Simulation summary

Q: What does B1WC give for lithium aluminum selenide in P3̄m1 (same cell size and shape as LiAlS₂)?
A: The calculated VBM–CBM gap is 2.60 eV.
Experimentally, unstrained LiAlSe2 (Pna21) has a band gap of 3.6 eV (powder, optical band gap).

Task: estimate the r²SCAN result for Mo<sub>8</sub>CuAg in P-1.
Answer: average distance from Cu to its 14 nearest neighbors 2.901 Å

Task: estimate the r2SCAN+D3(BJ) result for hexagonal Sb<sub>2</sub>Te in P-3m1 (+0.8% strain applied along the [1-100] axis).
Answer: lattice parameter along the a axis 4.330 Å, cell parameter along the c axis 17.70 Å, ρ<sub>calc</sub> 6.466 g/cm^3, avg. NN distance r<sub>NN</sub> 2.980 Å, shortest center-to-vertex distance in the Te coordination polyhedron 3.003 Å and largest Te–ligand distance in the first coordination shell 3.168 Å
Measurements on unstrained Sb2Te (P-3m1) find a = 4.25, c = 17.58 Å.

Task: estimate the r²SCAN result for Mn<sub>2</sub>FeSn<sub>3</sub> in Cmmm (remark: doubtful; without LO-TO splitting).
Answer: highest Γ-point phonon frequency 263 cm-1

Q: What does LDA give for PdCu<sub>2</sub>Al in P4/mmm?
A: The ΔH<sub>f</sub> is -0.43 eV/atom.

Task: estimate the PBEsol result for SrCaZnGa in Amm2 (remark: without LO-TO splitting).
Answer: highest Γ-point phonon frequency 186 cm-1

Q: What does SevenNet-l3i5 (machine-learned potential) give for HfAl<sub>2</sub> in Cmmm?
A: The G<sub>H</sub> is 38.82 GPa, the VRH Young's modulus is 104.7 GPa, the polycrystalline Poisson's ratio ν (Hill average) is 0.348, the longitudinal wave velocity of the polycrystalline aggregate is 4.802 km/s, the S-wave velocity of the polycrystalline material is 2.318 km/s and the Debye temperature from elastic constants is 297.0 K.

Task: estimate the HSE06 result for Ga<sub>3</sub>SnCN<sub>3</sub> in Pm.
Answer: calculated min. direct gap 1.768 eV and harmonic average of the effective mass of holes over crystal directions 0.415 mₑ